SrZn₂Sb₂ [P3̄m1, no. 164] by PBE+rVV10L -> volume 27 Å³/atom; vs expt.: volume 27.06 Å³/atom (diffraction)
LaYNb₂O₈ [P2, no. 3] by HSE06@PBE -> calculated smallest direct gap 5.699 eV
AgNa₂N [P4/mmm, no. 123] by DFT (PBEsol) -> elastic Debye temperature 279.6 K
CdHgC₂S₆ [R3̄, no. 148] by PET-OMat-S (machine-learned potential) -> formation energy 0.1 eV/atom
GaBAsSb [Pmm2] by rSCAN (remark: doubtful) -> density of states within about 0.2 eV of the Fermi level 0.035 states/eV per atom
lead(II) oxide [Cmce, no. 64] by vdW-DF-cx (remark: doubtful: this method may have relaxed the cell to another structure than the given one) -> calculated band gap 1.5 eV; vs expt.: PbO (litharge (α, tetragonal), P4/nmm): band gap 1.9 eV
half-Heusler ZrCoAs by DFT (PBEsol) -> hole mass (harmonic mean over directions) 1.214 m_e
chromia [R3̄c, no. 167], +2.25% axial strain in the [112̄0] direction by hybrid DFT (HSE06) -> calculated smallest direct gap 4.455 eV, largest spin moment on one atom 2.378 μB; vs expt.: Cr2O3 (corundum, R-3c): smallest direct gap 3.2 eV (film, 300 K, UV-Vis-IR absorption); unstrained Cr2O3 (R-3c): ordered moment 2.8 μB (for Cr, 4.2 K)
TiPI [P3m1, no. 156] by DFT (LDA) -> calculated smallest direct gap 0.685 eV
PdNi [P4/nmm] by DFT (r2SCAN) -> net magnetic moment 0.5 μB/atom
RhCo₂Ag [P3m1, no. 156] by DFT (r2SCAN) (remark: doubtful: it includes the strain energy of another functional's geometry) -> formation energy 0.2 eV/atom
ordered Ge₀.₈₇₅Si₀.₁₂₅ [P3m1, no. 156] by HSE06@PBE -> calculated band gap 0.6 eV